{"formula": "Mg2SnSiN4", "sg": "I-4", "case": "substitutional Zn impurity at the Mg site (site 1 of 2), 1/8 substitution", "xc": "DFT (PBEsol)", "lattice constant a [Å]": 4.699, "lattice constant c [Å]": 8.795, "mean distance from the doped site to its 4 nearest neighbours [Å]": 2.049, "change in volume per atom [%]": -0.541}
{"formula": "ScAlN2", "sg": "P4/mmm", "case": "(110) surface, 10.7 Å film", "xc": "r2SCAN meta-GGA", "electron affinity [eV]": 2.01}
{"formula": "Sc5N4P", "sg": "I4/m", "xc": "DFT (PBE)", "lattice constant a [Å]": 7.376, "lattice constant c [Å]": 4.754, "density [g/cm³]": 4.003, "mean distance to the nearest neighbour [Å]": 2.204, "shortest distance between two atoms [Å]": 2.163}
{"formula": "PdNiGe2", "sg": "P21/m", "case": "(010) surface, 3.5 Å film", "xc": "DFT (PBEsol)", "mean distance to the nearest neighbour [Å]": 2.345, "distance between the film's outermost nuclei [Å]": 2.936, "shortest distance between two atoms [Å]": 2.292}
{"formula": "Y2In", "sg": "P63/mmc", "xc": "vdW-DF-C09", "density of states within about 0.2 eV of the Fermi level [states/eV per atom]": 1.335}
{"formula": "ScCuSi", "sg": "P-62m", "xc": "PET-OMAD-S (machine-learned potential)", "volume [Å³ per atom]": 15.1}
{"formula": "GeS", "sg": "R3m", "case": "(11-20) surface, 3.8 Å film", "xc": "DFT (PBEsol)", "ionization energy [eV]": 4.95, "experiment": "GeS (orthorhombic (GeS-type, Pnma)): ionisation energy 5.7 eV (photoemission)"}
{"formula": "MgZn2O3", "sg": "P3m1", "xc": "DFT (PBEsol)", "remark": "doubtful", "mean electronic relative permittivity": 4.313, "long-wavelength refractive index (mean over directions)": 2.077}
{"formula": "MgTiTa2O8", "sg": "P2", "case": "Ru substituting for Ta (6-fold site), 1 in 4", "xc": "DFT (PBEsol)", "remark": "doubtful", "largest spin moment on one atom [μB]": 1.362}
{"formula": "CoPtNi", "sg": "P3m1", "case": "(11-20) face, thickness t = 5.2 Å", "xc": "DFT (PBEsol)", "work function [eV]": 4.86}
{"formula": "Hf2ZrNbN4", "sg": "Cmmm", "case": "neutral C in an interstitial position, cell size N_atoms = 32", "xc": "DFT (PBEsol)", "density of states within about 0.4 eV of the Fermi level [states/eV per atom]": 0.323}
{"formula": "CrB", "sg": "Cmcm", "case": "(001) face, thickness t = 7.3 Å", "xc": "DFT (PBEsol)", "remark": "doubtful: it includes the strain energy of another functional's geometry", "surface energy [J/m²]": 4.37}